DFT results

Zr<sub>5</sub>Sn<sub>3</sub> (P6<sub>3</sub>/mcm); r²SCAN; theoretical E<sub>gap</sub>: 0.00 eV [observed: band gap 0 eV (a metal, no gap)]